Computed values

formula	space group	system	method	result	observed
PdNiGe2	No. 31	-	DFT (PBEsol)	lattice constant a 3.510 Å; b-axis length 5.539 Å; c-axis lattice parameter 5.987 Å; density 8.854 g/cm³; average nearest-neighbor distance 2.406 Å; smallest first-neighbour distance of nickel 2.414 Å	-
MoP2	No. 12	-1.5% (001) biaxial strain	DFT (PBE)	lattice constant a 8.390 Å; b-axis length 3.119 Å; c-axis lattice parameter 7.548 Å; density 6.053 g/cm³; average nearest-neighbor distance 2.384 Å; smallest first-neighbour distance of phosphorus 2.194 Å	MoP2 (C2/m): c = 7.472 Å (X-ray diffraction, on the paper's own axes)